Crystal	Space group	System	Method	Result	experiment
Sn2Si3	C2/m	+3.6% shear strain between [001] and [010]	PET-MAD-S 1.6 (machine-learned potential)	energy relative to the unstrained cell 4.352 meV/atom; shear stress 1.563 GPa	-
V<sub>3</sub>B<sub>4</sub>	Immm	-1.6% biaxial strain in the (001) plane	DFT (PBEsol)	lattice constant a 2.918 Å; lattice constant b 2.967 Å; lattice constant c 13.23 Å; density 5.687 g/cm³; mean distance to the nearest neighbour 1.938 Å; shortest distance from B to its first shell of neighbours 1.730 Å	V3B4 (Immm): a = 2.986, b = 3.03, c = 13.18 Å (diffraction, on the paper's own axes); unstrained V3B4 (D7b, orthorhombic, Immm): density 5.44 g/cm³ (calculated from the unit cell)
Mg3ZnO4	P4/mmm	-3% uniaxial strain along [001]	PET-OMAD-S (machine-learned potential)	energy relative to the unstrained cell 6.842 meV/atom; uniaxial stress, positive in tension -8.017 GPa	-
wurtzite AlSb	P6<sub>3</sub>mc	-	DFT-LDA	formation energy -0.19 eV/atom	AlSb (F-43m): formation enthalpy -50.4 kJ/mol, or -0.261 eV/atom (298 K)
HfZrMo4N6	R3	-0.8% biaxial strain in the (0001) plane	DFT (PBE)	volume 10.6 Å³/atom	-
AlPO<sub>4</sub>	I-4	-2.25% biaxial strain in the (001) plane	DFT-LDA	energy relative to the unstrained cell 1.282 meV/atom; mean in-plane stress, positive in tension -0.640 GPa	-
AlN	-	on the lattice of GaN	PET-MAD-S 1.6 (machine-learned potential)	lowest optical phonon at the zone centre (negative if imaginary) 245.1 cm⁻¹	-
rock-salt InSe	Fm-3m	at 1 GPa	DFT (PBEsol)	density of states within about 0.2 eV of the Fermi level 0.468 states/eV per atom	-
SrHfZn2	P4/mmm	+2% uniaxial strain along [001], other dimensions held	DFT (PBE)	calculated band gap 0.00 eV	-
NaPb	P4/mmm	-	DFT (PBE)	volume 29.1 Å³/atom	NaPb (I41/acd): volume 31.04 Å³/atom (diffraction)
orthorhombic LaBO<sub>3</sub>	-	at 3 GPa	LDA+U	calculated band gap 4.87 eV	-
Li5Cl4Br	Immm	+2.4% biaxial strain in the (010) plane	CHGNet 0.3.0+D3(BJ) (machine-learned potential)	energy relative to the unstrained cell 3.361 meV/atom; mean in-plane stress, positive in tension 1.338 GPa	-
InGa3Te4	P3m1	+0.5% uniaxial strain along [1-100]	TASK	calculated band gap 0.89 eV	-
Ti<sub>3</sub>Si<sub>3</sub>N<sub>8</sub>	P-6	-	DFT (PBEsol)	hole mass (harmonic mean over directions) 1.794 m_e	-
ReMo3S5Se3	P3m1, no. 156	ε_biax = +1.6% in the (0001) plane, all other strains zero	LAK	largest spin moment on one atom 1.007 μB	-
Mn<sub>6</sub>GaSn	P-6m2	-	DFT (PBEsol)	density of states within about 0.2 eV of the Fermi level 1.415 states/eV per atom; spin polarisation near the Fermi level 46.87 %; largest spin moment on one atom 1.437 μB	-